Computed values

formula  space group  system  theory  remark  computed electronic band gap [eV]  experimental value
rhombohedral Sc3InAlN5  R3m  P = 6 GPa  HSEsol  -  1.9  -
orthorhombic MnTe2 (manganese ditelluride)  Cmce  (001) biaxial strain, ε = -1.6%  HSE06  -  0.0  -
trigonal V2Pt2Se5Te3  P3m1  at the lattice parameters of Ta2Pt2Se5Te3  LDA  -  0.0  -
C8H5ClAs4  P-1  -  r2SCAN+D3(BJ)  -  1.6  -
tetragonal CaLaSe2  P4/mmm  (001) biaxial strain, ε = -1.5%  HSEsol+SOC  -  0.0  -
monoclinic Na5AgAs2S8  Pm  under uniaxial strain of +0.75% in the [010] direction  mBEEF  -  2.1  -
monoclinic AlVNb2O8  Cm  ↑↓↑↓ spin stacking of (010) planes  r2SCAN  -  0.7  -
half-Heusler ThRhSb  -  -  HSE06  -  1.2  -
Zn2Hf7O16  R-3  -  HSE06  -  4.9  -
CdHg4Se5  I-4  -  r2SCAN+D4  -  0.0  -
orthorhombic Ag2GeS3  Cmc21  (100) biaxial strain, ε = +1.6%  PBEsol  -  0.3  unstrained Ag2GeS3 (Cmc21): band gap = 2.04 eV (powder, UV-vis diffuse reflectance)
InGaO3  Cmc21  -  HSE06+D3  -  3.4  InGaO3 (β-Ga2O3 type, C2/m): band gap = 3.3 eV (approximate)
Ti3Pt2NiSi3  Imm2  -  HSE06  -  1.2  -
rhombohedral LaY3Hf4O14  R-3m  (0001) biaxial strain, ε = -0.5%  LAK  -  4.4  -
rhombohedral Sn5S2Se2Te  R3m  (10-10) biaxial strain, ε = -0.8%  GW (G0W0@r2SCAN)  doubtful: the cells may differ in a second way, such as a distortion that only some of them made, so their differences needn't come from the stated change  0.2  -
orthorhombic SnMgSe2  Pmmn  -  HSE06  -  1.3  -
monoclinic TiPtS4  P2/m  -  SOGGA  -  0.4  -
Mg2Si2SbPAs2  C2  -  HSE06  -  1.6  -
monoclinic FeCoPd4Ni10  C2/m  -  optB86b-vdW  -  0.0  -
orpiment (As2S3)  P21/c  -  TM  -  2.0  band gap = 2.6 eV (monoclinic)
orthorhombic CIF3 (trifluoromethyl iodide)  Cmc21  -  HSE06+D3  -  4.7  -
rhombohedral Cd6HgTe7  R3m  -  HSE06  -  1.1  -
orthorhombic HfMnIr  Imma  -  PBEsol  -  0.0  -
trigonal ScSn2N3  P-3m1  -  HSE06  -  0.0  -